{"compound": "ordered HfSe₁.₅S₁.₅", "space_group": "Pm, #6", "method": "r²SCAN+rVV10", "cell volume per atom [A^3/atom]": 21.9}
{"compound": "Cu₂SnTe₄Tl₂", "space_group": "Ibam, #72", "system": "(112) surface plane", "method": "r²SCAN+rVV10", "E_vac − E_F [eV]": 4.74}
{"compound": "CaSmGa", "space_group": "P63/mmc", "system": "(10-11) surface", "method": "r²SCAN", "surface energy γ [J/m2]": 1.05}
{"compound": "LaPt6B2", "space_group": "P6/mmm", "system": "(0001) surface, slab: large", "method": "RPBE", "DFT (RPBE) adsorption energy for O* [eV]": 0.62, "DFT-RPBE CO adsorption energy [eV]": -1.65, "RPBE adsorption energy of O relative to that of CO [eV]": 2.276}
{"compound": "ordered AgGaTe₀.₅S₁.₅", "space_group": "C2, #5", "system": "(201̄) surface plane", "method": "r²SCAN", "surface energy γ [J/m2]": 0.37}
{"compound": "CsSbClF3", "space_group": "Pbca", "measured": "CsSbClF3 (I-42m): volume 23.79 Å³/atom (diffraction)", "method": "r²SCAN", "cell volume per atom [A^3/atom]": 23.5}
{"compound": "SrLa2O4", "space_group": "Fd-3m", "method": "a search for surface states (r²SCAN)", "theoretical in-gap extent of unoccupied surface states below the bulk CBM [eV]": 0.52, "theoretical band gap narrowing due to occupied surface states [eV]": 0.50, "theoretical combined extension of occupied and unoccupied surface states into the gap [eV]": 1.03}
{"compound": "BiFeO₆SrTi", "space_group": "P2₁, #4", "method": "r²SCAN+U", "ΔE_f [eV per atom]": -2.46}
{"compound": "In₃SiZr₅", "space_group": "P6₃/mcm, #193", "system": "(112̄2) surface plane", "method": "r²SCAN+rVV10", "E_vac − E_F [eV]": 4.01}
{"compound": "MgO₃Zr", "space_group": "R3̄, #148", "method": "QSGW", "minimum direct band gap (QSGW) [eV]": 8.35}
{"compound": "Al₂O₄Zn spinel", "space_group": "Fd3̄m, #227", "method": "r²SCAN", "CB to CB+1 separation ΔE at the CBM k-point [eV]": 3.43, "minimum splitting between the top two valence bands near the VBM [eV]": 0.00, "hole effective mass in the lightest direction [m_e]": 1.83, "maximum eigenvalue of the hole effective-mass tensor [m_e]": 1.83, "abs(E_v↑ − E_v↓) [eV]": 0.00, "vertical energy spacing from the valence band edge to the next band below [eV]": 0.00}
{"compound": "Cd₇Sb₃₂Sn₁₆Zn₈Zr", "space_group": "P4̄, #81", "method": "r²SCAN+rVV10", "cell volume per atom [A^3/atom]": 32.8}
{"compound": "Hf₃NSi", "space_group": "Cmcm, #63", "method": "r²SCAN", "ΔE_f [eV per atom]": -1.25}
{"compound": "ordered MgTe₀.₇₅S₀.₂₅", "space_group": "P4̄3m, #215", "method": "r²SCAN+rVV10", "shear modulus of elasticity [GPa]": 15, "Young's modulus E [GPa]": 39}
{"compound": "Cl₄Hf", "space_group": "P2/c, #13", "method": "GW (G₀W₀@r²SCAN)", "theoretical band gap [eV]": 6.67}
{"compound": "sulvanite Cu3VS4", "space_group": "P-43m", "system": "elements: metals", "method": "r²SCAN", "E_form of the lowest-energy stoichiometric antisite pair [eV]": 2.85}
{"compound": "CuGaSe₃Zn", "space_group": "Cm, #8", "method": "r²SCAN", "cell volume per atom [A^3/atom]": 22.1}
{"compound": "K₂O₃Pb", "space_group": "Cmc2₁, #36", "system": "(100) surface plane", "method": "r²SCAN+rVV10", "surface energy γ [J/m2]": 0.52}
{"compound": "Fe₅GaGe₂", "space_group": "I4/mmm, #139", "method": "r²SCAN", "ρ [g/cm3]": 7.98, "energy relative to competing phases [meV/atom]": 104, "E_coh [eV per atom]": 4.23, "total density of states (TDOS) at E_F [per eV per atom]": 0.54}
{"compound": "S₂SeZn₃", "space_group": "Cc, #9", "system": "neutral Zn vacancy defect, at the Zn-rich extreme", "method": "r²SCAN+rVV10", "energy of formation [eV]": 4.11}
{"compound": "CrMo₃₁O₄₈", "space_group": "R3, #146", "method": "r²SCAN+U", "magnetization M [μB per atom]": 0.00}
{"compound": "Al₂Ga₄O₉", "space_group": "C2/m, #12", "system": "neutral O vacancy defect", "method": "HSE06", "total magnetic moment difference (cell with one vacancy minus perfect cell) [Bohr magnetons]": 0.00}
{"compound": "GaN₂Ti₄", "space_group": "Cmcm, #63", "system": "(130) surface plane", "method": "the study of adsorption in HSE06+D4 (starting from r²SCAN's structures)", "ΔE_O* (HSE06+D4) [eV]": -2.66}
{"compound": "BrNaO₂", "space_group": "P2₁/c, #14", "system": "(102̄) surface plane", "method": "r²SCAN", "surface energy γ [J/m2]": 0.00}
{"compound": "Sn8Ge15ReO48", "space_group": "P1", "method": "r²SCAN", "cell volume per atom [A^3/atom]": 13.3}
{"compound": "C₂NiY", "space_group": "Amm2, #38", "method": "r²SCAN", "crystal elongation from the Wulff construction": 1.08, "Wulff shape flatness": 1.19, "surface energy weighted by Wulff facet area fractions [J/m2]": 1.56, "energy of formation of a 5 nm nanocrystal [eV per atom]": -0.278, "degree of sphericity of the equilibrium crystal habit": 0.89}
{"compound": "Ni8ZnSi2", "space_group": "C2/m", "system": "(20-1) surface, no spin", "method": "r²SCAN", "surface energy γ [J/m2]": 2.02}
{"compound": "Li7Ti7Nb5O30", "space_group": "P3", "method": "r²SCAN+rVV10", "ρ [g/cm3]": 4.22, "energy relative to competing phases [meV/atom]": 52, "E_coh [eV per atom]": 6.36}
{"compound": "Pb₃TeZr₅", "space_group": "P6₃/mcm, #193", "system": "(0001) surface plane", "method": "the study of adsorption in BEEF-vdW (on RPBE's structures)", "Bayesian error estimate σ for the adsorption energy of hydrogen (BEEF-vdW) [eV]": 0.07}
{"compound": "Al₂S₄Sr", "space_group": "Cccm, #66", "method": "an estimate of Ce³⁺'s light (PBEsol ΔSCF and a learned potential's force constants)", "estimated Stokes shift of the Ce³⁺ emission [eV]": 0.17, "estimated spectral width of each of the two luminescence bands of trivalent cerium at 300 K [meV]": 160}
{"compound": "Bi₇O₇₂V₂₄Y", "space_group": "C2, #5", "method": "r²SCAN", "magnetization M [μB per atom]": 0.00}
{"compound": "CsN₂Ta", "space_group": "I4̄2d, #122", "measured": "CsN2Ta (Fd-3m): band gap 2.2 eV (powder, diffuse reflectance)", "method": "HSE06+D3", "theoretical band gap [eV]": 3.31}